First-principles data

Cd$_3$Zn$_2$SeTe$_2$S$_2$ in Pm, #6 | Stillinger-Weber (force field) | polycrystalline shear modulus in the Voigt-Reuss-Hill approximation: 29.95 GPa | Young's modulus (Voigt–Reuss–Hill average): 77.42 GPa | maximum zone-centre vibrational frequency of the computational cell: 407.7 cm^-1 | formation energy referenced to the R3m phases of Cd$_3$Zn$_2$SeTe$_4$ and Cd$_3$Zn$_2$SeS$_4$: 23.34 meV atom⁻¹ | Hill-averaged Poisson ratio: 0.292 | v$_L$ (polycrystal): 4.353 km/s
M-type terbium tantalate | HSE06 | computed energy band gap: 4.57 eV [experimental value: band gap = 4.0 eV (optical transmittance)]
Nb$_3$Cr (110) surface in Fm$\bar{3}$m, #225, slab thickness = 6.7 Å | LDA | computed energy band gap: 0.00 eV
KAg$_2$ (10$\bar{1}$0) surface in P6$_3$/mmc, #194, slab thickness = 9.9 Å | PBEsol | work function φ: 2.35 eV